Simulation summary

DD-r2SCANH with spin-orbit coupling predicts that FI₂O₅Rb (Pc) has a DD-r2SCANH minimum direct gap minus fundamental gap of 0.05 eV.

r²SCAN predicts that B₃KNa₂O₆ (P2₁/c) has a crystal density of 2.44 g/cm^3, an energy above the lowest-energy combination of other phases of 15 meV/atom and an E_coh of 5.65 eV/atom.

HSE06 with spin-orbit coupling predicts that HO₃RbSe (P-1) has a conduction-band-edge spin splitting calculated with HSE06 of 0.000 meV, an energy gap E_g from the HSE06 hybrid functional with spin–orbit interaction of 5.79 eV, a spin splitting at the top of the valence band with the HSE06 hybrid functional of 0.000 meV, an α_R (CBM, HSE06) of 0.00 eV Å, a HSE06 Rashba coefficient α_R at the VBM of 0.00 eV Å and a HSE06+SOC band gap indirectness (E_dir − E_g) of 0.20 eV.

r2SCAN with independent particles and HSE06's gap, where absorption reaches 1 per μm gives NaCuCO3 (P21/m) (gap: HSE06, wavelength: 589, thickness: 500) (remark: 0.53 eV above the gap) a threshold energy hν for an absorption coefficient of 1 per micron of 3.64 eV.

In the lab, CuNaO (I4/mmm) shows a volume of 15.27 Å³/atom (diffraction). r2SCAN+rVV10 predicts that CuNaO (I4/mmm) has an atomic volume of 14.6 Å3/atom.

r²SCAN gives CCsO₄Tl (P-6) a r2SCAN-calculated ε_inf of 4.16.

Experimentally, CaN2Ta (R-3m) has a formation enthalpy of -643.7 kJ/mol (powder, high-temperature oxide melt drop solution calorimetry). r²SCAN predicts that CaN₂Ta (R-3m) has a formation enthalpy of -1.44 eV/atom.

r2SCAN+D4 gives TiO(SO4) (Cc) a magnetic moment of 0.00 μB per atom.

r2SCAN+rVV10 gives H₂Li₃ (P-3m1) a minimum plasma frequency over polarization directions of 2.27 eV, a total solar absorptance of a smooth, flat surface of 52 %, a LSPR quality factor −ε′/ε″ (λ = 633 nm) of 0.00 and a 633 nm reflectivity of 52 %.

HSE gives ClI₂Ir (C2/m) a computed minimum vertical gap between the valence and conduction bands of 2.46 eV.

r²SCAN predicts that CaHf₂Hg₂Ta (P4/mmm) has a formation enthalpy of -0.20 eV/atom.

As measured, Cl2O2Sr2Zn (I4/mmm) has a band gap of 3.66 eV (powder, 295 K, diffuse reflectance). DD-r2SCANH with spin-orbit coupling gives Cl₂O₂Sr₂Zn (I4/mmm) a computed band gap of 4.87 eV.

r2SCAN+rVV10 gives F₁₂Hg₃Rb₂Sn₂ (R-3) a computed Kane energy parameter of the lowest vertical band-to-band transition of 3.16 eV.

HSE06+D3 predicts that ClLaTe (Pnma) has a computed minimum vertical gap between the valence and conduction bands of 1.41 eV, a crystal density of 6.20 g/cm^3 and an energy above the lowest-energy combination of other phases of -30 meV/atom.

r2SCAN+rVV10 predicts that GaSiSr (P-6m2) has a hyperbolic window width ΔE of 0.16 eV, a CIELAB chroma C*_ab of 11, a perceptual lightness L* of 67, a color coordinate a* of -6, a colour coordinate b* of -10 and a minimum plasma frequency over polarization directions of 3.05 eV.

PBEsol with the coupling to phonons predicts that AuBaRa (R3m) has an electronic specific heat coefficient γ of 8.30 mJ/(mol K²).